{"formula": "thiourea (thiocarbamide) phase VI", "case": "at 6 GPa", "xc": "HISS", "average electron effective mass [m₀]": 1.44}
{"formula": "GaS", "sg": "R-3m", "case": "at 2 GPa", "xc": "rev-vdW-DF2", "remark": "doubtful", "average electron effective mass [m₀]": 0.33}
{"formula": "Ti3Co4Pt", "sg": "R-3m, no. 166", "xc": "DFT (r2SCAN)", "DOS near EF (about ±0.2 eV) [states/eV per atom]": 0.685, "Hill-averaged shear modulus GH [GPa]": 70.85, "E_VRH [GPa]": 191.6, "elastic stiffness c11 [GPa]": 345.8, "elastic stiffness c12 [GPa]": 178.5, "elastic stiffness c13 [GPa]": 140.1}
{"formula": "MgK2SnS4", "sg": "P-42m, no. 111", "case": "lattice fixed to that of MgAg2SnS4", "xc": "DFT (LDA)", "hole effective mass (harmonic mean over directions) [m₀]": 1.960}
{"formula": "rock-salt LaS", "sg": "Fm-3m", "observed": "volume 25.08 Å³/atom (diffraction)", "xc": "DFT (PBEsol)", "average volume per atom [Å³/atom]": 24.4}
{"formula": "CdGeCl6", "sg": "R-3, no. 148", "case": "lattice fixed to that of CdSnCl6", "xc": "DFT (r2SCAN)", "remark": "doubtful", "hole effective mass (harmonic mean over directions) [m₀]": 2.071}
{"formula": "C24Cl16N2", "sg": "P21/c, no. 14", "xc": "r²SCAN+D3(BJ)", "enthalpy of formation [eV atom⁻¹]": -0.04}
{"formula": "Sr2MgSO6", "sg": "Fm-3m, no. 225", "xc": "SevenNet-0 (machine-learned potential)", "average volume per atom [Å³/atom]": 11.3}
{"formula": "CoNi5", "sg": "P-62m, no. 189", "case": "+2% (0001) biaxial strain", "xc": "DFT (PBEsol)", "DOS near EF (about ±0.2 eV) [states/eV per atom]": 1.573, "degree of spin polarisation around EF [%]": -79.64, "maximum local spin moment [Bohr magnetons]": 1.806, "strain-induced change in total energy [meV/atom]": 10.51, "average of the two in-plane principal stresses (tension taken as positive) [GPa]": 7.896}
{"formula": "RhSn2", "sg": "Fm-3m, no. 225", "xc": "DFT (PBEsol)", "elastic stiffness c44 [GPa]": 32.03, "polycrystalline Poisson's ratio ν (Hill average)": 0.365, "longitudinal acoustic velocity (polycrystalline average) [km s⁻¹]": 4.235, "speed of sound (shear waves, polycrystal) [km s⁻¹]": 1.952, "Debye temperature from elastic constants [K]": 236.9}
{"formula": "Ge3Se2Te", "sg": "P2/m", "xc": "hybrid DFT (HSE06)", "calculated band gap Eg [eV]": 0.00}
{"formula": "Bi2Al3P3S3", "sg": "Pmm2", "xc": "PET-OMat-S (machine-learned potential)", "remark": "without LO-TO splitting", "highest Γ-point phonon frequency [cm⁻¹]": 428}
{"formula": "SrCuSe2", "sg": "P4/mmm, no. 123", "xc": "SevenNet-0 (machine-learned potential)", "bulk modulus K [GPa]": 45}
{"formula": "CoAgNi5", "sg": "R3m, no. 160", "xc": "SevenNet-0 (machine-learned potential)", "elastic stiffness c44 [GPa]": 40.08, "polycrystalline Poisson's ratio ν (Hill average)": 0.348, "longitudinal acoustic velocity (polycrystalline average) [km s⁻¹]": 5.093, "speed of sound (shear waves, polycrystal) [km s⁻¹]": 2.460, "Debye temperature from elastic constants [K]": 361.1}
{"formula": "SrMg2Cd2", "sg": "I4/mmm, no. 139", "xc": "MS-PBEl", "enthalpy of formation [eV atom⁻¹]": -0.24}
{"formula": "Zr2TaTe6", "sg": "C2/m, no. 12", "xc": "HSE06+D3(BJ)", "remark": "doubtful: it includes the strain energy of another functional's geometry", "enthalpy of formation [eV atom⁻¹]": -0.79}
{"formula": "GeS2 (germanium disulphide)", "sg": "Fd-3m, no. 227", "observed": "GeS2 (phase not stated): density 2.94 g/cm³ (287 K)", "xc": "DFT (r2SCAN)", "mass per unit volume [g/cm^3]": 3.875, "mean nearest-neighbour (NN) spacing [Å]": 2.413, "cell length a [Å]": 9.788, "⟨d⟩ from the Ge site to its 6 NNs [Å]": 2.413}
{"formula": "BiSF", "sg": "P3m1, no. 156", "xc": "PBEsol+D3(BJ)", "enthalpy of formation [eV atom⁻¹]": -1.33}
{"formula": "Cd3Mg3SSe5", "sg": "Cm", "xc": "TM", "remark": "doubtful: it includes the strain energy of another functional's geometry", "enthalpy of formation [eV atom⁻¹]": -0.90}
{"formula": "BaSrPb2Se4", "sg": "P2/m, no. 10", "xc": "DFT (PBEsol)", "average electron effective mass [m₀]": 0.21}
{"formula": "BiS2 (bismuth disulfide)", "sg": "C2/m, no. 12", "xc": "HSE06+D3", "remark": "doubtful", "average electron effective mass [m₀]": 0.28}
{"formula": "LuAlH6", "sg": "R-3m", "case": "at 2 GPa", "xc": "DFT (r2SCAN)", "average electron effective mass [m₀]": 0.29}
{"formula": "Ga2AlB2N5", "sg": "Imm2, no. 44", "xc": "DFT (LDA)", "remark": "doubtful", "hole effective mass (harmonic mean over directions) [m₀]": 0.798}
{"formula": "Mo2S2SeTe", "case": "isolated sheet, biaxially strained in plane by +0.8%", "xc": "DFT (PBEsol)", "remark": "doubtful", "ionization potential (IP) [eV]": 5.70}
{"formula": "MnCuCo4Sn2", "sg": "P4/mmm, no. 123", "case": "+1.5% (001) biaxial strain", "xc": "WC", "DOS near EF (about ±0.4 eV) [states/eV per atom]": 0.893, "degree of spin polarisation around EF [%]": -13.81, "maximum local spin moment [Bohr magnetons]": 3.025}
{"formula": "Al2SeS", "sg": "Cm, no. 8", "xc": "rev-vdW-DF2", "bulk modulus K [GPa]": 23}
{"formula": "BiSH", "sg": "P3m1, no. 156", "xc": "HSE06+D3(BJ)", "calculated smallest valence-to-conduction band gap at the same k-point [eV]": 1.602}
{"formula": "Cd3SbBr3", "sg": "Pm-3m, no. 221", "xc": "DFT (r2SCAN)", "cell length a [Å]": 5.843, "mass per unit volume [g/cm^3]": 5.815, "mean nearest-neighbour (NN) spacing [Å]": 2.922, "shortest Cd–neighbor distance in the first coordination shell [Å]": 2.922, "longest center-to-vertex distance in the Cd coordination polyhedron [Å]": 2.922}
{"formula": "C3GeSi10", "sg": "R3m, no. 160", "xc": "DFT (PBEsol)", "calculated band gap Eg [eV]": 0.00}
{"formula": "MnFe8Pd2Ni", "sg": "Pmm2", "xc": "DFT (r2SCAN)", "net magnetic moment μ [μB/atom]": 2.25}
{"formula": "Re3Se2Te4", "sg": "P-6m2, no. 187", "xc": "rVV10", "net magnetic moment μ [μB/atom]": 0.19}
{"formula": "LaAlSiO", "sg": "P63mc", "xc": "mTASK", "calculated band gap Eg [eV]": 1.24}